## LaYCu4Si4 (Cmmm)
DFT-r2SCAN results
mean atomic volume: 16.3 Å3/atom

## AgSnSb (F-43m)
DFT-PBEsol results
C11: 96.09 GPa
C12: 53.39 GPa
C44: 0.13 GPa

## LaNi2Al3 (P6/mmm), neutral Al-on-Ni antisite, 54-atom cell, from the pure elements
r2SCAN+rVV10 results
formation energy E_f: 0.30 eV

## sodium bismuth titanate (P4mm), Ge atom occupying a Bi lattice site, 1 out of 4
DFT-PBEsol results
remark: doubtful
calculated largest spacing between adjacent energy levels near the Fermi level: 0.873 eV
lab value: undoped Bi0.5Na0.5TiO3 (rhombohedral perovskite, R3c): band gap 3.3 eV

## BiTeS(110) (C2/m), 4.1 Å thick film
optPBE-vdW results
remark: doubtful: the gap is so narrow that the bands may be crossed or inverted
calculated smallest direct gap: 0.081 eV

## Hf2GaN (R3m)
DFT-PBEsol results
formation enthalpy: -1.20 eV/atom

## CaMnOS (Cmc21)
DFT-PBEsol results
remark: not the ground state
hole effective mass (harmonic mean over directions): 3.159 m₀
G_Hill: 30.58 GPa
Young's modulus (Voigt–Reuss–Hill average): 80.62 GPa
maximum local spin moment: 3.872 μB
ν (Hill average): 0.318
polycrystalline P-wave velocity: 5.860 km/s

## NbPd6Cu (P4/mmm), neutral Cu-on-Nb antisite, 32-atom cell
DFT-PBEsol results
near-Fermi-level density of states (DOS, window half-width ≈ 0.4 eV): 0.894 states/eV per atom

## TiSi4TaC6 (P3m1), Ge atom occupying a Si lattice site (site 1 of 4), 1 out of 16
mTASK results
near-Fermi-level density of states (DOS, window half-width ≈ 0.4 eV): 0.147 states/eV per atom

## Na5H4F (C2/m)
r2SCAN+D3(BJ)-ATM results
formation enthalpy: -0.85 eV/atom

## Mg2V3O8 (C2/m), (100) surface, 4.9 Å film
HISS results
remark: doubtful: this k-mesh is coarse for a metal
ionization energy: 5.47 eV

## ZrTiNb2N4(11-20) (P3m1), 4.5 Å thick film
DFT-PBEsol results
calculated band gap: 0.00 eV

## Ba3PbMg2F12 (Amm2)
SevenNet-0 (machine-learned potential) results
mean atomic volume: 15.4 Å3/atom

## Mo3FeAl2C2 (Cm)
DFT-r2SCAN results
remark: doubtful: a missing or small moment may come from starting with too little spin, or none
mean atomic volume: 12.6 Å3/atom

## MgCd2Y3PtCu2 (Amm2)
DFT (LDA) results
remark: doubtful: it includes the strain energy of another functional's geometry
formation enthalpy: -0.45 eV/atom

## InGa4As4Sb(100) (Imm2), 8.3 Å thick film
HSE12 results
ionization energy: 5.27 eV

## stage-1 LiC6(10-10), 11.2 Å thick film
r2SCAN+D3(BJ) results
remark: doubtful: it includes the strain energy of another functional's geometry
surface energy: 4.20 J/m^2

## Ta2NbWC3 (R3m), neutral W-on-Ta antisite (3-fold site), 28-atom cell, from the pure elements
PET-OMAD-S (machine-learned potential) results
formation energy E_f: 0.80 eV

## MgCdZnS3(10-10) (P6_3mc), 10.3 Å thick film
PET-OMAD-S (machine-learned potential) results
surface energy: 0.71 J/m^2

## InGe6Te8 (R-3), two-dimensional structure, 2-layer stack
r2SCAN+rVV10 results
WF: 5.12 eV

## MgTiCuIn (P4mm), (110) surface, 4.3 Å film
r2SCAN+rVV10 results
calculated band gap: 0.00 eV

## Ir3Sn4(10-11) (R-3m), 10.7 Å thick film
DFT-r2SCAN results
WF: 4.41 eV

## HgGa4As4S(11-20) (R3m), 8.0 Å thick film
HSEsol results
calculated smallest direct gap: 1.931 eV

## Hf4AlP (P4/mcc)
DFT-HSE06 results
near-Fermi-level density of states (DOS, window half-width ≈ 0.4 eV): 0.411 states/eV per atom

## Ni8Sn2Sb (Immm)
r2SCAN+rVV10 results
near-Fermi-level density of states (DOS, window half-width ≈ 0.4 eV): 0.750 states/eV per atom

## Si4CSn2Ge (Cm)
DFT-PBEsol results
mean shortest distance from Ge to any other atom: 2.372 Å
mean shortest distance from Sn to any other atom: 2.344 Å

## HfTi4N5(010) (Immm), 6.4 Å thick film
DFT-r2SCAN results
near-Fermi-level density of states (DOS, window half-width ≈ 0.2 eV): 0.392 states/eV per atom

## Ca2MgTl4Al2 (C2/m)
BEEF-vdW results
remark: doubtful: it includes the strain energy of another functional's geometry
mixing energy relative to Ca3Tl4Al2 and Mg3Tl4Al2 in the C2/m structure: -14.22 meV/atom

## Ta3Nb4C2N5 (P3m1), S substituting for N (site 1 of 5), 20% S
DFT-r2SCAN results
a: 3.016 Å
unit cell dimension c: 20.67 Å
⟨d⟩ from the doped site to its 6 NNs: 2.474 Å
relative variation of the volume per atom: 5.773 %

## ScPdAuCu (I-4m2), Ni atom occupying a Pd lattice site, 1 out of 8
optPBE-vdW results
remark: doubtful: it includes the strain energy of another functional's geometry
energy of substitution: 0.74 eV

## Sc2Se (P63/mmc), S substituting for Se, 1 in 8
rVV10 results
remark: doubtful: it includes the strain energy of another functional's geometry
energy of substitution: -0.81 eV

## LuNiGa2 (Cmcm)
DFT-r2SCAN results
mean atomic volume: 16.2 Å3/atom